Cs2Zn3S4 (Ccce)
functional: DFT-HSE06
formation energy per atom: -1.1 eV atom⁻¹

Pt5CeSb (R-3m)
functional: DFT-r2SCAN
formation energy per atom: -0.7 eV atom⁻¹

Rh3Ru3SrAs4 (P-6m2)
functional: DFT-PBE
formation energy per atom: -0.5 eV atom⁻¹

TlLiS2 (R-3m)
functional: r2SCANh
formation energy per atom: -0.7 eV atom⁻¹

CaCr2O4 (Fd-3m)
functional: DFT-PBE
formation energy per atom: -2.3 eV atom⁻¹
lab value: CaCr2O4 (Pnma): formation enthalpy = -1830 kJ/mol (298 K, thermochemical tables)

CuNb2BS2 (P3m1)
functional: DFT-PBE
formation energy per atom: -0.8 eV atom⁻¹

bismuthyl fluoride (BiOF) (C2/m)
functional: DFT-HSE06
formation energy per atom: -1.7 eV atom⁻¹

Fe4TiSc (P-3m1)
functional: DFT-PBE
formation energy per atom: -0.3 eV atom⁻¹

FeMnSr2O5 (I4mm)
functional: DFT-r2SCAN
formation energy per atom: -2.4 eV atom⁻¹

Li2Co2P3O11 (P1)
functional: DFT-r2SCAN
formation energy per atom: -2.1 eV atom⁻¹

Sr3CdO4 (Pm-3m)
functional: DFT-r2SCAN
formation energy per atom: -2.5 eV atom⁻¹

sodium hexafluorostannate(IV) (Na2SnF6) (P4_2/mnm)
functional: DFT-r2SCAN
formation energy per atom: -2.9 eV atom⁻¹

ordered Cs0.75Na0.25Sn (Cmcm)
functional: DFT-PBE
formation energy per atom: -0.3 eV atom⁻¹

Os2KO6 (P-31m)
functional: DFT (LDA)
formation energy per atom: -1.4 eV atom⁻¹

MoLiCl4 (P2/c)
functional: r2SCAN+rVV10
formation energy per atom: -1.5 eV atom⁻¹

MoCrO3 (R-3)
functional: r2SCAN+rVV10
formation energy per atom: -2.2 eV atom⁻¹

CaRbI3 (Pnma)
functional: r2SCAN+rVV10
formation energy per atom: -1.8 eV atom⁻¹

Hf2ZnSb2 (Immm)
functional: DFT-r2SCAN
formation energy per atom: -0.4 eV atom⁻¹

Fe3MnN (P4/mmm)
functional: DFT-r2SCAN
formation energy per atom: -0.2 eV atom⁻¹

HfNCl (R-3m)
functional: DFT-PBE
formation energy per atom: -1.8 eV atom⁻¹

Ga2AuPt2Sr (Cmmm)
functional: DFT-r2SCAN
formation energy per atom: -0.8 eV atom⁻¹

FeHfH6 (F-43m)
functional: DFT-r2SCAN
formation energy per atom: -0.3 eV atom⁻¹

SrICl (P-62m)
functional: r2SCAN+rVV10
formation energy per atom: -2.4 eV atom⁻¹

Co2(AsO4)(OH) (Cc)
functional: r2SCAN+U
formation energy per atom: -1.3 eV atom⁻¹